Calculated properties

compound, space group, case, experiment, theory, remark, result
cesium zirconium oxide Cs₂Zr₃O₇, No. 2, -, -, r2SCAN+rVV10, -, heat of formation -3.2 eV/atom
GaAlS2, C2/m, -, -, r2SCAN meta-GGA, -, net spin moment 0.0 Bohr magnetons per atom
LiTaN2, R-3m, -, -, r2SCAN meta-GGA, without LO-TO splitting, ω_max(Γ) 689 cm-1
TcAlGe, I4mm, -, -, r2SCAN meta-GGA, -, heat of formation -0.4 eV/atom
lutetium silver cadmium selenide LuAgCd₃Se₅, No. 156, "temperature: 300, bands: hse06, carriers: electrons, doping: 19", -, "AMSET (r2SCAN's bands fitted to HSE06's, with spin-orbit coupling)", -, electron mobility μe at 300 K along the second-highest-mobility axis (AMSET) 222 cm²/(V s); Fröhlich scattering fraction for electrons in the impurity-free crystal at 300 K 96 %; Fröhlich scattering rate for electrons in the pristine material at 300 K 50.9 per ps; electrical conductivity at an electron concentration of 10¹⁹ cm⁻³ and 300 K (AMSET) 549 S/cm; Seebeck coefficient calculated with AMSET at 300 K and an electron concentration of 10¹⁹ cm⁻³ -98 uV/K
β-HgS, -, -, volume 25.05 Å³/atom (diffraction), "PBEsol, at 300 K with vibrations", -, vibrationally corrected PBEsol equilibrium volume at 300 K 25.47 Å³/atom
CaSbS2I, C2/m, -, -, r2SCAN+rVV10, -, density 4.14 g/cm^3; cohesive energy (E_coh) 3.72 eV/atom
LaSBr, P21/c, temperature: 300, -, "Boltzmann equation in PET-MAD, on a structure that the potential relaxed and DFT didn't", -, "off-diagonal fraction κOD/κL at 300 K (phonon Boltzmann transport, MLFF) 10 %; τ_4ph⁻¹/τ_tot⁻¹ for heat-carrying phonons at T = 300 K (machine-learned potential, Boltzmann equation) 8 %; mean free path above which phonons carry half of the heat at 300 K (Boltzmann transport, machine-learned potential) 6.4 nm"
Ag2HgI4, I-42m, -, Ag2HgI4 (I-4): density 6.02 g/cm³, r2SCAN meta-GGA, -, density 5.69 g/cm^3; signed distance to the hull of all other phases (positive above) -3 meV atom⁻¹; cohesive energy (E_coh) 1.94 eV/atom
aluminum niobium oxide AlNbO₄, No. 109, -, -, r2SCAN meta-GGA, -, heat of formation -3.0 eV/atom
titanium phosphide TiP, No. 225, -, -, isotropic Eliashberg theory in PBEsol, -, superconducting transition temperature from isotropic Eliashberg theory 4.6 K
sodium scandium sulfide Na₃Sc₇S₁₂, No. 12, -, -, r2SCAN meta-GGA, -, heat of formation -2.1 eV/atom